Within r2SCAN+SOC, Hf2ReMn3 (No. 166) (remark: doubtful) is found to have a magnetic moment per atom of 0.73 μ_B/atom.
Within DFT-r2SCAN, Pt5Ni4Co (No. 123) is found to have a magnetic moment per atom of 0.73 μ_B/atom.
Within PBEsol+U+SOC, YVO3 (No. 221) (remark: doubtful) is found to have a magnetic moment per atom of 0.09 μ_B/atom.
CsTmO2 (No. 166) (same cell size and shape as RbTmO2) was studied in DFT-HSE06, where its magnetic moment per atom equals 0.50 μ_B/atom.
Within LAK, Fe3Sn (No. 223) is found to have a magnetic moment per atom of 2.06 μ_B/atom. Experimentally, Fe3Sn (P63/mmc) has a saturation moment per atom of 1.7 μB (single crystal, 2 K, SQUID magnetometry).
Within DFT-PBEsol, Gd3Fe5O12 garnet (remark: doubtful: the run may have ended in a false, metastable or unconverged electronic or spin state) is found to have a magnetic moment per atom of 1.90 μ_B/atom. Measurements on Gd3Fe5O12 (Ia-3d) find a saturation moment per atom of 0.8 μB (garnet, polycrystal, at 0 K).
Within DFT (LDA), Mn3Ge (No. 221) (120° magnetically ordered state) is found to have a magnetic moment per atom of 0.00 μ_B/atom. In the lab, Mn3Ge (D0_22, I4/mmm) shows a saturation moment per atom of 0.23 μB (298 K, composition Mn3.4Ge).
Within DFT-r2SCAN, La2FeIn (P4/mmm) (remark: doubtful: it relaxed to a cell whose proportions differ from the given one's by over 8%) is found to have a magnetic moment per atom of 0.43 μ_B/atom.
Within DFT-HSE06, RbFeI3 (No. 194) (+−+− spin arrangement) is found to have a magnetic moment per atom of 0.00 μ_B/atom.
Within optB86b-vdW+SOC, Au2Co2TeO6 (C2/m) (+4.5% biaxial strain in the (010) plane) is found to have a magnetic moment per atom of 0.54 μ_B/atom.
Within DFT-HSE06, Ca3Ni2O6 (No. 167) is found to have a magnetic moment per atom of 0.18 μ_B/atom.
Fe5Pt4Ni (No. 47) was studied in DFT-HSE06, where its magnetic moment per atom equals 1.85 μ_B/atom.